1. Cs4In2S5 in P-1, Ba substituting for Cs (3-fold site), 1 in 16: MACE-MPA-0 (machine-learned potential) energy of substitution -1.0 eV
2. WPt in Pmma: PET-OMAD-S (machine-learned potential) average volume per atom 15 Å3/atom
3. CoCu4 in R-3m, (10-11) surface, 8.6 Å film: PBEsol N(E) within ~0.2 eV of EF 0.614 states/eV per atom, spin polarization around the Fermi energy -45.76 %, highest spin moment of any atom 1.636 μ_B
4. ordered In0.25Ga0.75P0.25As0.75 in Pmm2, neutral Ga vacancy (next to 4 As), 32-atom cell, from the pure elements: r²SCAN E_form 3.8 eV
5. NbTi2C3 in P-3m1, (11-20) surface plane, 9.2 Å film: r²SCAN+SOC (remark: doubtful: it includes the strain energy of another functional's geometry) E_surf 3.7 J/m2
6. Ti2SnN, (11-20) film, about 8 Å thick (on the ordered crystal's own axes), with Pb for the outermost Sn: PBEsol N(E) within ~0.2 eV of EF 0.655 states/eV per atom
7. K2MnI5Cl in I4mm: r²SCAN highest spin moment of any atom 3.523 μ_B
8. Ti5NbTa2C6 in Amm2: HSEsol average volume per atom 11 Å3/atom
9. Y2Co3Ge in P6_3/mmc, (10-10) surface plane, 4.5 Å film: r²SCAN N(E) within ~0.2 eV of EF 0.740 states/eV per atom, highest spin moment of any atom 1.729 μ_B
10. VPt4 in I4/m, (1 0 0) surface plane, 9.2 Å film: HSE06 theoretical bandgap energy 0.0 eV
11. Sc4Rh2CoZn in R-3m, Ir substituting for Rh, 1 in 8: PBEsol N(E) within ~0.4 eV of EF 0.539 states/eV per atom
12. CrB-type VB, (1 0 0) surface plane, 7.5 Å film: r²SCAN vacuum work function 4.2 eV
13. HfP2O6F2 in P-3m1, 2D slab, 3 layers: HISS+SOC valence band maximum below the vacuum level 10.0 eV
14. LaGaOS2 in Pbcm, substitutional P on the O site, 1 in 8: LDA theoretical largest gap near EF 1.683 eV, theoretical occupied-unoccupied gap 0.163 eV; vs lab value: undoped LaGaOS2 (Pbcm): band gap = 3.0 eV (diffuse reflectance)
15. Ag6GaAl in P4/mmm, Cd substituting for Ag (next to 8 Ag and 4 Ga), 1 in 24: MS1 (remark: doubtful: it includes the strain energy of another functional's geometry) energy of substitution 0.1 eV
16. NiAu2In in P4/mmm, substitutional Cu on the Au site, 1 in 16: r²SCAN N(E) within ~0.4 eV of EF 0.449 states/eV per atom
17. ordered Sn0.5Ge0.5As2Te4 in C2/m: HSE12 theoretical bandgap energy 0.5 eV
18. In4GaAlAs6 in Pm, neutral interstitial H, 24-atom cell: r²SCAN maximum atomic displacement in the host lattice 0.504 Å
19. Rb2TeCl6 in I4/m, (101) surface, 11.8 Å film: mBEEF theoretical smallest direct gap 3.183 eV
20. ordered In0.5Al0.5P0.5Sb0.5 in Cm, neutral P vacancy (site 1 of 4), 32-atom cell, from the pure elements: r²SCAN E_form 2.6 eV
21. SrCuNiF6 in C2: HSE06 theoretical bandgap energy 4.4 eV
22. K3DyV2O8 in P-3m1, P substituting for O (2-fold site), 12.5% P: LDA+U+SOC (remark: not the ground state; doubtful) cell spin magnetic moment 5.9 μ_B, highest spin moment of any atom 4.838 μ_B, largest orbital moment magnitude on any atom 3.434 μ_B
23. ordered Hf0.5Ti0.5SSe in P2/m, 2D slab, 1 layer: LDA (VWN) N(E) within ~0.2 eV of EF 0.146 states/eV per atom
24. Ti3MnFe2 in P4/mmm, substitutional Ni on the Mn site, 1 in 4: r²SCAN+rVV10 N(E) within ~0.4 eV of EF 0.408 states/eV per atom, cell spin magnetic moment 0.001 μ_B, highest spin moment of any atom 0.000 μ_B